DFT results

| compound | space group | case | functional | remark | highest-frequency Γ mode without LO–TO splitting [cm^-1] | experimental value |
|---|---|---|---|---|---|---|
| hexagonal MgNb2 | P6_3/mmc | - | MACE-MPA-0 (machine-learned potential) | without LO-TO splitting | 326 | - |
| orthorhombic CaO9Sr2Ti3 | Cmmm | - | SevenNet-0 (machine-learned potential) | without LO-TO splitting | 783 | - |
| elpasolite Cs2I6LaLi | - | - | DFT-PBEsol | without LO-TO splitting | 210 | - |
| HfSe2 | - | two-dimensional crystal | DFT-r2SCAN | without LO-TO splitting | 231 | - |
| hexagonal ordered NiAs0.5Sb0.5 | P-6m2 | P = 2 GPa | DFT-PBE | without LO-TO splitting | 279 | - |
| tetragonal NiRuSi2 | P4/mmm | P = 6 GPa | DFT-r2SCAN | without LO-TO splitting | 473 | - |
| zinc-blende BN | - | [111] axis strained uniaxially by +3% | DFT (LDA) | without LO-TO splitting | 1074 | unstrained BN (zinc blende, F-43m): highest zone-centre phonon 1055 cm⁻¹ (UV Raman) |
| Pb3HgTe4 | R-3m | - | PET-OMat-S (machine-learned potential) | without LO-TO splitting | 110 | - |